Au2BiCsK3Sb (#6) was studied in r²SCAN, where its volume equals 37 Å³/atom.
GaTaO4 (F-43m) (on the lattice of GaVO4) was studied in r²SCANh+SOC, where its calculated smallest direct gap equals 6.447 eV.
Cu4InSc (#216) was studied in HISS, where its calculated band gap equals 0.0 eV.
CaIn5Li (#123) (using the CaZnIn5 cell parameters) was studied in r²SCAN, where its mean distance to the nearest neighbour equals 2.979 Å and its mean distance from the Li site to its 8 nearest neighbours equals 2.864 Å.
CuLaSb (#186) (using the LaPtSb cell parameters) was studied in LDA, where its density of states within about 0.2 eV of the Fermi level equals 0.852 states/eV per atom.
Within HSE, AlAs3In3P (#25) (under 1 GPa pressure) (remark: without LO-TO splitting) is found to have a top optical phonon of 388 cm-1.
Within PET-OMat-S (machine-learned potential), Al5As2Ga2Sb5 (#160) (uniaxial [0001] strain of +1.2%) is found to have a volume of 28 Å³/atom.
When KP3Zn4 (R-3m) is measured, the volume is 20.19 Å³/atom (200 K, diffraction). KP3Zn4 (#166) was studied in PET-OMat-S+D3(BJ) (machine-learned potential), where its volume equals 19 Å³/atom.
Within PBEsol+DMFT, Mn2CoGe (F-43m) (-3% biaxial strain in the (001) plane, other dimensions held) is found to have a largest lasting moment of a d shell in the paramagnet of 3.085 μB and a largest instantaneous moment of a d shell of 3.342 μB.
H3IO (#160) was studied in DD-RSH-CAM, where its calculated band gap equals 6.6 eV.
B19 MoRh (shear strain of +4.5% between the [100] and [001] directions) was studied in GGA-PBEsol, where its density of states within about 0.2 eV of the Fermi level equals 0.744 states/eV per atom, its mean Fermi velocity equals 5.006 10⁵ m/s, its energy relative to the unstrained cell equals 12.03 meV/atom and its shear stress equals 5.995 GPa.
Within PET-MAD-S 1.6 (machine-learned potential), As3CuGe2 (#44) is found to have an energy of formation of 0.0 eV/atom.